DFT results

rhombohedral Li2BeF4 (space group R-3, #148) by SCAN => lattice constant a 13.226 angstrom, cell length c 8.830 angstrom; vs experiment: a = 13.19, c = 8.87 Å (H1_3 type)
ferroelectric LiNbO3 (space group R3c) by r2SCAN+D3 => lattice constant a 5.111 angstrom, cell length c 13.831 angstrom; vs experiment: a = 5.15, c = 13.867 Å (298 K)
pyrochlore Sn2Ta2O7 by GGA-PBE => lattice constant a 10.722 angstrom; vs experiment: a = 10.47 Å (diffraction)
tetragonal ordered In0.5Al0.5P (space group I-42d, #122) by LDA => lattice constant a 5.625 angstrom, cell length c 11.220 angstrom
B2 YIr (space group Pm-3m) by revPBE+D3 => lattice constant a 3.378 angstrom; vs experiment: a = 3.4 Å (diffraction)
A15 V3Sn (space group Pm-3n, #223) by LAK => lattice constant a 5.115 angstrom; vs experiment: a = 4.94 Å (cubic)
orthorhombic YAu3 (space group Pmmn, #59) by optB86b-vdW => lattice constant a 5.006 angstrom, lattice constant b 6.151 angstrom, cell length c 5.111 angstrom
stage-1 RbC8 by MS2 => lattice constant a 4.940 angstrom, lattice constant b 8.556 angstrom, cell length c 22.800 angstrom; vs experiment: a = 4.926, b = 8.532, c = 22.471 Å (X-ray diffraction, on the paper's own axes)
orthorhombic SrB4O7 (space group Pmn2_1, #31) by rVV10 => lattice constant a 10.799 angstrom, lattice constant b 4.469 angstrom, cell length c 4.283 angstrom; vs experiment: a = 10.724, b = 4.447, c = 4.239 Å (diffraction, on the paper's own axes)
thiospinel MnCr2S4 by BEEF-vdW => lattice constant a 10.164 angstrom; vs experiment: a = 10.116 Å (X-ray diffraction of powdered crystals)
hexagonal Be (space group P6_3/mmc, #194) by HSE06 => lattice constant a 2.265 angstrom, cell length c 3.548 angstrom; vs experiment: a = 2.286, c = 3.583 Å (hexagonal, 298 K)
orthorhombic CsGdZnTe3 (space group Cmcm, #63) by PBE0 => lattice constant a 4.466 angstrom, lattice constant b 17.157 angstrom, cell length c 11.831 angstrom; vs experiment: a = 4.416, b = 16.715, c = 11.699 Å (153 K, diffraction, on the paper's own axes)
o-LuFeO3 by LAK => lattice constant a 5.600 angstrom, lattice constant b 7.636 angstrom, cell length c 5.241 angstrom; vs experiment: a = 5.215, b = 5.554, c = 7.564 Å (orthorhombic perovskite, Pbnm setting, powder XRD, on the paper's own axes)
tetragonal Hf3Ge2 (space group P4/mbm, #127) by optB88-vdW => lattice constant a 7.139 angstrom, cell length c 3.694 angstrom; vs experiment: a = 7.06, c = 3.72 Å (U3Si2 type)
orthorhombic CaBi2 (space group Cmcm, #63) by vdW-DF3-opt2 => lattice constant a 4.732 angstrom, lattice constant b 17.013 angstrom, cell length c 4.538 angstrom; vs experiment: a = 4.721, c = 4.619 Å (ZrSi2-type orthorhombic, 273 K, Cmcm setting, powder X-ray diffraction, on the paper's own axes)
Pd2Al (space group Pnma) by AM05 => lattice constant a 5.373 angstrom, lattice constant b 4.050 angstrom, cell length c 7.771 angstrom
1:2 ordered perovskite Ba3MgNb2O9 by r²SCAN => lattice constant a 5.785 angstrom, cell length c 7.100 angstrom; vs experiment: a = 5.77, c = 7.08 Å (hexagonal perovskite, ceramic, X-ray diffraction)
Mo3Sb7 (space group Im-3m) by PBE+U => lattice constant a 10.079 angstrom; vs experiment: a = 9.591 Å (Ir3Ge7 type)
orthorhombic Bi2Ga4O9 (space group Pbam, #55) by B3LYP => lattice constant a 8.079 angstrom, lattice constant b 8.432 angstrom, cell length c 5.973 angstrom; vs experiment: a = 7.733, b = 8.173, c = 5.823 Å (293 K, diffraction, on the paper's own axes)
tetragonal TmPO4 (space group I4_1/amd, #141) by BEEF-vdW => lattice constant a 6.899 angstrom, cell length c 6.008 angstrom; vs experiment: a = 6.829, c = 5.98 Å (diffraction)
alpha-CuInSe2 by HSE06+D3 => lattice constant a 5.735 angstrom, cell length c 11.556 angstrom; vs experiment: a = 5.784 Å (tetragonal)
spinel CdCr2S4 (space group Fd-3m) by PBE0 => lattice constant a 10.279 angstrom; vs experiment: a = 10.217 Å (diffraction)
cementite (Fe3C) (space group Pnma) by OFR2 => lattice constant a 5.037 angstrom, lattice constant b 6.617 angstrom, cell length c 4.457 angstrom; vs experiment: a = 5.084, b = 6.739, c = 4.514 Å (80 K, diffraction, on the paper's own axes)
tetragonal Sc2Co (space group I4/mcm, #140) by r²SCAN => lattice constant a 6.333 angstrom, cell length c 5.617 angstrom; vs experiment: a = 6.377, c = 5.618 Å (diffraction)
Th3P4-type La3S4 by optB86b-vdW => lattice constant a 8.682 angstrom; vs experiment: a = 8.73 Å (diffraction)
β-MgMoO4 (space group C2/m, #12) by GGA-PBE => lattice constant a 10.408 angstrom, lattice constant b 9.425 angstrom, cell length c 7.098 angstrom, interaxial angle β 106.40 degrees
cubic Ni3S4 (space group Fd-3m, #227) by vdW-DF-cx => lattice constant a 9.353 angstrom; vs experiment: a = 9.46 Å (cubic)
orthorhombic CaZn2 (space group Imma, #74) by vdW-DF3-opt2 => lattice constant a 4.516 angstrom, lattice constant b 7.265 angstrom, cell length c 7.487 angstrom; vs experiment: a = 4.591, b = 7.337, c = 7.667 Å (on the paper's own axes)
α-Na2B4O7 by r2SCAN0 => lattice constant a 6.483 angstrom, lattice constant b 8.580 angstrom, cell length c 10.401 angstrom, angle between the b and c axes 93.14 degrees, interaxial angle β 94.79 degrees, angle between the a and b axes 90.56 degrees
LiI (space group Fm-3m) by vdW-DF-cx => lattice constant a 5.942 angstrom; vs experiment: a = 6 Å (rock salt, X-ray diffraction)
cotunnite (PbCl2) (space group Pnma) by optB88-vdW => lattice constant a 7.626 angstrom, lattice constant b 4.554 angstrom, cell length c 9.144 angstrom; vs experiment: a = 7.608, b = 4.525, c = 9.03 Å (on the paper's own axes)
monoclinic Li2In2GeS6 (space group Cc, #9) by vdW-DF3-opt2 => lattice constant a 12.207 angstrom, lattice constant b 7.064 angstrom, cell length c 12.180 angstrom, interaxial angle β 110.46 degrees; vs experiment: a = 12.165, b = 7.084, c = 12.131 Å (single crystal, 296 K, single-crystal diffraction, on the paper's own axes)